Calculations on Nb2W2Se5Te3 (Pm) with DFT (LDA) yield a computed energy gap of 0.00 eV. With DFT (LDA), we obtain for monoclinic PtTiS$_4$ (#10) an atomic volume of 17.5 A^3/atom. With DFT (PBEsol), we obtain for tetragonal Ag$_4$Sc (#87) (pressure: 2 GPa) an atomic volume of 16.9 A^3/atom. In experiments on Ag4Sc (I4/m) at ambient pressure, the volume is 17.58 Å³/atom (diffraction). Calculations on cubic PbCoCr$_2$ (#225) with SevenNet-l3i5 (machine-learned potential) yield a polycrystalline P-wave velocity of 4.022 km/s, a transverse wave speed c$_T$ in a polycrystalline solid of 1.721 km/s and an elastic Debye temperature θ$_D$ of 233.5 K.